Calculated properties

At the r²SCAN+rVV10 level, trigonal Pb2CdBeS4 (space group P3m1) shows a mean atomic volume of 25.6 A^3/atom.
At the rSCAN level, ScSb (space group Pm-3m) shows an E_f of -0.69 eV atom⁻¹. Experiment gives ScSb (Fm-3m) a formation enthalpy of -224 kJ/mol, or -1.161 eV/atom (298 K, direct synthesis calorimetry).
According to PET-OMat-S (machine-learned potential), trigonal ZrSi5CGe5 (space group P3m1) (remark: without LO-TO splitting) has a highest phonon wavenumber at q = 0 (without LO–TO splitting) of 715 cm-1.
According to DFT-PBEsol, monoclinic Ir2Co8NiRh (space group C2) has a net spin moment of 1.14 μB/atom.
According to DFT-PBEsol, tetragonal Cu2HgSiS4 (space group I-42m) (at 6 GPa) has a hole eff. mass (directional harmonic avg.) of 0.378 mₑ.
According to DFT-PBEsol, tetragonal CaCoNiGe2 (space group P42/mmc) has a bulk modulus B_0 of 101 GPa.
At the DFT-PBEsol level, orthorhombic MnFe8Co2Ni (space group Pmm2) (on the lattice of MnFe8Pt2Ni) (remark: doubtful) shows a near-Fermi-level density of states (DOS, window half-width ≈ 0.4 eV) of 1.276 states/eV per atom, a spin polarization near E_F of -26.99 % and a largest atomic spin magnetic moment of 2.853 Bohr magnetons.
At the v2-sregTM level, tetragonal SmFe2C2 (space group I4/mmm) (+1.5% biaxial strain in the (100) plane) shows a near-Fermi-level density of states (DOS, window half-width ≈ 0.2 eV) of 1.136 states/eV per atom, a spin polarization near E_F of 56.80 % and a largest atomic spin magnetic moment of 5.344 Bohr magnetons.
At the PBE+U level, monoclinic Bi3CrNbO9 (space group P21) shows a lattice parameter along the a axis of 5.485 angstrom, a cell parameter along the b axis of 5.543 angstrom, a c-axis length of 12.83 angstrom and a β (conventional cell) of 101.4 deg.
According to DFT (r2SCAN), trigonal Nb3Mn5Co3Zn (space group P3m1) (+1.5% uniaxial strain along [0001], other dimensions held) (remark: doubtful) has a net spin moment of 0.20 μB/atom.
According to DFT-PBEsol, tetragonal AgAuZnSiS4 (space group I-4) (+2% biaxial strain in the (001) plane, other dimensions held) has an effective mass of electrons of 0.13 mₑ.
According to DFT-PBEsol, tetragonal NbS (space group I41md) has a mean atomic volume of 15.1 A^3/atom. In experiments on NbS (P-6m2), the volume is 15.55 Å³/atom (diffraction).
According to PET-OMat-S (machine-learned potential), Fe2Ir4Pt3 (space group C2/m) (remark: not the ground state) has an E_f of -0.03 eV atom⁻¹.
At the PBEsol+DMFT level, cubic MgLa3Ru (space group Pm-3m) shows a largest long-lived d-shell local moment in the paramagnetic state of 0.057 Bohr magnetons, a largest instantaneous d-shell magnetic moment of 1.446 Bohr magnetons and a QP mass enhancement of 1.013.
According to r²SCAN+rVV10, PtSnSe3 (space group C2/m) (on the lattice of PdSnSe3) has a calculated lowest direct band-gap energy E_dir of 1.039 eV.
At the DFT-PBEsol level, tetragonal HfFeNiSi2 (space group I-4m2) shows a mean atomic volume of 13.1 A^3/atom.
At the vdW-DF-C09 level, rhombohedral GaAl6N4As3 (space group R3m) shows a near-Fermi-level density of states (DOS, window half-width ≈ 0.4 eV) of 0.129 states/eV per atom.
At the LDA+U level, orthorhombic Cs3VO4 (space group Imm2) shows an effective mass of electrons of 0.59 mₑ.
According to DFT-PBEsol, tetragonal K2InH5 (space group P4/mmm) has a Debye temperature from elastic constants of 270.9 K.
According to SCAN+rVV10, trigonal MnPdPtO6 (space group P-31c) (no spin) has a mean atomic volume of 10.9 A^3/atom.
At the DFT (r2SCAN) level, orthorhombic HfPtAu7 (space group Imm2) shows a near-Fermi-level density of states (DOS, window half-width ≈ 0.2 eV) of 0.448 states/eV per atom.
According to DFT-PBEsol, tetragonal Gd3Se2F4 (space group I4/mmm) has an E_f of -3.17 eV atom⁻¹.
According to rVV10, triclinic C3H5N9 (space group P-1) (+2% biaxial strain in the (001) plane, other dimensions held) has an E(ε) − E(0) of 1.456 meV atom⁻¹ and an average in-plane stress (tensile positive) of 1.075 GPa.
According to DFT-PBEsol, monoclinic VAu4 (space group C2/m) (-0.8% biaxial strain in the (001) plane) has a mean atomic volume of 16.3 A^3/atom.
At the rVV10 level, C4Te6 (space group P21/c) (remark: doubtful) shows a lattice parameter along the a axis of 6.925 angstrom and a cell parameter along the b axis of 7.215 angstrom.
According to DFT-PBEsol, VCuTe2 (space group P21/m) (spins 90° spiral) has a mean nearest-neighbor separation of 2.592 angstrom.
At the rMS-RPBEl level, orthorhombic Zr2Te (space group Cmcm) (+3% biaxial strain in the (010) plane) shows a near-Fermi-level density of states (DOS, window half-width ≈ 0.2 eV) of 0.737 states/eV per atom.
According to PET-MAD-S 1.6 (machine-learned potential), rhombohedral B2Al3NP4 (space group R3m) has a mean atomic volume of 14.6 A^3/atom.
According to DFT (r2SCAN), orthorhombic YScGaN3 (space group Imm2) has a lattice parameter along the a axis of 3.209 angstrom, a cell parameter along the b axis of 4.694 angstrom, a c-axis length of 9.554 angstrom, a density ρ of 5.668 g/cm3, a mean nearest-neighbor separation of 2.202 angstrom and a minimum first-shell distance around Ga of 2.129 angstrom.
At the MS-PBEl level, tetragonal Ta4Pt5Pd (space group P4/mmm) (+4.5% uniaxial strain along [100]) shows a near-Fermi-level density of states (DOS, window half-width ≈ 0.2 eV) of 0.750 states/eV per atom.
According to MACE-MPA-0 (machine-learned potential), rhombohedral PdCoSn6 (space group R-3) (remark: without LO-TO splitting) has a highest phonon wavenumber at q = 0 (without LO–TO splitting) of 233 cm-1.
At the DFT (r2SCAN) level, Sc4Mn2Fe2Si3Ge (space group Pm) (+3% biaxial strain in the (010) plane, other dimensions held) shows a net spin moment of 1.02 μB/atom.